Calculated properties

According to r2SCAN meta-GGA, rutile TiO2 [P42/mnm] has an atomic volume of 10.5 Å^3/atom. When TiO2 (P42/mnm) is measured, the volume is 10.41 Å³/atom (diffraction).

At the GGA-PBEsol level, ZnY2SiN4 [I-42m, no. 121] shows a softest optical mode frequency at q = 0 (negative if unstable) of 139.6 cm⁻¹.

According to r2SCAN meta-GGA, CaLu2O4 [Fd-3m, no. 227] has a ΔE_f of -3.67 eV per atom.

According to PET-OMat-S (machine-learned potential), Hf2Ni3CuGa2 [P3m1] has a bulk elastic modulus of 147 GPa.

According to PET-MAD-S 1.6 (machine-learned potential), galena (PbS) [Fm-3m] (+1% biaxial strain in the (110) plane, other dimensions held) has a strain-induced change in total energy of 2.184 meV/atom and an average in-plane normal stress (+ tensile, − compressive) of 1.260 GPa.

According to GGA-PBEsol, Mo4Co2NiPt [Pmm2, no. 25] has a ΔE_f of -0.09 eV per atom.

At the HSE06 hybrid DFT level, kesterite copper zinc germanium sulfide [I-4, no. 82] shows a calculated VBM–CBM gap of 2.00 eV. Measurements on Cu2ZnGeS4 (I-4) find a band gap of 2.25 eV (single crystal, spectroscopic ellipsometry at room temperature).

At the rev-vdW-DF2 level, HfTi4Se10 [P-3m1] shows a mean density of states in a window of roughly ±0.4 eV centred on E_F of 0.358 states/eV per atom.

At the PBEsol+D3(BJ) level, Mg2SnSiN4 [Ama2] (remark: doubtful: it includes the strain energy of another functional's geometry) shows a total-energy difference E − E(ordered I-42m) of 38.99 meV/atom.

At the SevenNet-0 (machine-learned potential) level, La2RhCuGe4 [Amm2, no. 38] shows an atomic volume of 20.7 Å^3/atom.

At the PBEsol+DMFT level, Cd2InVAs4 [I-4] shows a largest long-lived d-shell local moment in the paramagnetic state of 0.095 μ_B, a maximum instantaneous local moment of a d shell of 1.817 μ_B and a m*/m_band of 1.106.

At the r2SCAN meta-GGA level, SrLaZn2Si2 [C2/m] shows a D_calc of 4.955 g/cc, a mean nearest-neighbour (NN) spacing of 2.716 angstrom, a cell length a of 14.66 angstrom, a unit cell dimension b of 8.459 angstrom, a lattice constant c of 8.939 angstrom and a β (conventional cell) of 90.01 deg.

According to SevenNet-l3i5 (machine-learned potential), Zr4C2NO [R-3m] has a bulk elastic modulus of 213 GPa.

According to HSE06 hybrid DFT, InAl2GaAs2Bi2 [Cm, no. 8] has a calculated E_g (direct) of 0.185 eV.

According to r2SCAN meta-GGA, Sc4SbTe3 [Fmmm] has a mean density of states in a window of roughly ±0.4 eV centred on E_F of 0.638 states/eV per atom.

At the HISS level, CH7N7O4 [Pc] shows a calculated E_g (direct) of 4.478 eV.

According to r2SCAN meta-GGA, YAuOS [Cmme, no. 67] (ε_biax = +1% in the (001) plane) has a m_e* of 1.06 m_e.

At the HSE06 hybrid DFT level, SrScPt2Ga2 [P-3m1, no. 164] (remark: without LO-TO splitting) shows a highest phonon wavenumber at q = 0 (without LO–TO splitting) of 238 cm⁻¹.

At the MACE-MPA-0 (machine-learned potential) level, lithium azide [R-3m, no. 166] shows a softest optical mode frequency at q = 0 (negative if unstable) of 142.8 cm⁻¹.

At the GGA-PBEsol level, SrAuAs [P63/mmc] (on the lattice of SrAuP) shows a Voigt–Reuss–Hill shear modulus of 44.57 GPa, an isotropic Young's modulus in the Voigt–Reuss–Hill (VRH) scheme of 114.9 GPa, a single-crystal elastic constant C11 of 209.0 GPa, a single-crystal elastic constant C12 of 106.7 GPa, a single-crystal elastic constant C13 of 43.98 GPa and a single-crystal elastic constant C33 of 97.99 GPa.

According to r2SCAN+D3(BJ), Cu2SO4 [P2/c] has an atomic volume of 12.5 Å^3/atom.

According to PET-OMat-S (machine-learned potential), YScAlIn3Te6 [P1, no. 1] has a bulk elastic modulus of 25 GPa.

At the rVV10 level, COSe [R3m, no. 160] (at 2 GPa) shows an atomic volume of 19.2 Å^3/atom.

According to r2SCAN meta-GGA, V2NiRh [Cmcm, no. 63] (uniaxially strained by +1% along [100]) has a mean density of states in a window of roughly ±0.2 eV centred on E_F of 0.991 states/eV per atom, a strain-induced change in total energy of 0.532 meV/atom and a uniaxial stress σ (positive in tension) of 1.196 GPa.

According to r2SCAN meta-GGA, CoRhAs2 [P21/m, no. 11] has an elastic Debye temperature θ_D of 400.4 K.

According to DD-r2SCANH, indium suboxide [Fd-3m, no. 227] has a calculated E_g (direct) of 2.153 eV.

According to HSE06 hybrid DFT, TiCr2Ag9 [P4/mmm, no. 123] has a calculated VBM–CBM gap of 0.00 eV.

According to r2SCAN+D3(BJ), HfTaW6S12Se4 [Imm2] has a mean density of states in a window of roughly ±0.4 eV centred on E_F of 0.170 states/eV per atom.

According to HSE06+D3, C5H9NO6S [P-1, no. 2] (uniaxially strained by -1.5% along [001]) has a calculated E_g (direct) of 4.611 eV, a strain-induced change in total energy of 0.295 meV/atom and a uniaxial stress σ (positive in tension) of -0.502 GPa.

According to rMS-RPBEl, Cr2Nb2C3 [C2/m] (remark: doubtful: it includes the strain energy of another functional's geometry) has a ΔE_f of -0.33 eV per atom.

At the PET-MAD-S 1.6 (machine-learned potential) level, Sb2Al5P4As3 [R3m, no. 160] shows a ΔE_f of -0.32 eV per atom.

At the r2SCAN meta-GGA level, Ti3Se5 [C2/c] (+3.6% uniaxial strain along [010]) shows a calculated VBM–CBM gap of 0.00 eV.